Calculated properties

According to DFT (PBEsol), AuNSbTl (space group R3m) (at p = 3 GPa) has a total density of states (TDOS) at EF of 0.626 states/eV per atom and a mean Fermi speed of 7.007 10⁵ m/s.
At the MACE-MPA-0 (machine-learned potential) level, ordered Cd0.5Zn0.5O (space group Cm) (ordering with Cm symmetry, 50% of pairs unlike) shows an energy difference ΔE with respect to the Cm arrangement having 58% dissimilar-atom pairs of 18.66 meV atom⁻¹.
At the DFT (PBEsol) level, ordered Hf0.4Ti0.6O2 (space group C2/m) shows a volume of 9.8 A^3/atom.
According to WC, ordered Hf0.5Ti0.5B2 (space group P6/mmm) (+2.4% strain applied along the [0001] axis) has a calculated band gap of 0.00 eV.
According to AM05, CrMo2N4Nb (space group P2/m) has a density of electronic states g(E) within roughly 0.2 eV on either side of the Fermi level of 0.549 states/eV per atom and a maximum local spin moment of 0.002 Bohr magnetons.
At the DFT (LDA) level, B2N3Sc (space group R-3c) (lattice parameters set to AlB2N3 values) shows a calculated band gap of 1.32 eV.
At the DFT (PBEsol) level, Sn2GeSiO8 (space group P2/m) (-1% biaxial strain in the (001) plane) shows a static dielectric constant of 13.1.
At the EAM (force field) level, AuNi2 (space group Immm) shows a compression modulus of 129 GPa.
According to DFT (PBE), H4MgSr (space group Cmc2_1) (at p = 2 GPa) has a volume of 11.9 A^3/atom.
At the DFT (r2SCAN) level, LiNaO6Ta2 (space group R32) shows a volume of 11.3 A^3/atom.
According to DFT (PBE), GaInS3 (space group R3c) ((0001) biaxial strain, ε = -0.8%) has a unit-cell parameter a of 6.394 Å, a lattice parameter c of 17.43 Å, a density ρ of 4.533 g/cm3, a ⟨dNN⟩ of 2.427 Å, a minimum first-shell coordination distance d_min of S of 2.392 Å and a d_max from S to its first coordination shell of 2.692 Å.
According to MACE-MPA-0+D3(BJ) (machine-learned potential), Mg2N4SiSn (space group C2) (at p = 8 GPa) has a volume of 11.7 A^3/atom.
At the PBEsol+D3(BJ) level, 2H-cuprous aluminate (space group P6_3/mmc) ((0001) biaxial strain, ε = -1.2%) shows a volume of 9.5 A^3/atom. Experimentally, unstrained CuAlO2 (P63/mmc) has a volume of 9.99 Å³/atom (diffraction).
At the DFT (PBEsol) level, L11 CoPt (space group R-3m) shows a net spin moment of 1.05 Bohr magnetons per atom. Measurements on CoPt (tetragonal, P4/mmm) find a saturation moment per atom of 1.18 μB.
According to DFT (PBEsol), LaLuO3 (lanthanum lutetium oxide) (space group P3m1) has a volume of 14.3 A^3/atom.
According to GFN1-xTB (tight binding), CdPb5Te6 (space group C2/m) (-2% strain applied along the [100] axis) has a volume of 29.9 A^3/atom.